DFT results

In experiments on Ni3Sn (P63/mmc), the volume is 12.89 Å³/atom (diffraction). Within SevenNet-0 (machine-learned potential), hexagonal Ni3Sn is found to have a volume per atom of 12.9 Å^3/atom.
In4GaSb5 (R-3m, No. 166) (at 3 GPa) was studied in GGA-PBEsol, where its volume per atom equals 25.4 Å^3/atom.